| Compound | Space group | Theory | Result | experimental value |
|---|---|---|---|---|
| rhombohedral KNbO3 | R3m | LDA | average volume per atom 12.4 Å³ per atom | KNbO3 (P4mm): volume = 12.98 Å³/atom (diffraction) |
| Ba2ZnAl | P4/mmm | PBEsol | (ρλ)_avg over directions 18.39 10⁻¹⁶ Ω m²; basal-plane resistivity scaling figure of merit (ρ0λ) 20.83 10⁻¹⁶ Ω m²; product of resistivity and electron mean free path along the c direction 14.91 10⁻¹⁶ Ω m²; Poisson's ratio νH in the Hill approximation 0.221; polycrystalline P-wave velocity 3.228 km s⁻¹; transverse wave speed cT in a polycrystalline solid 1.932 km s⁻¹ | - |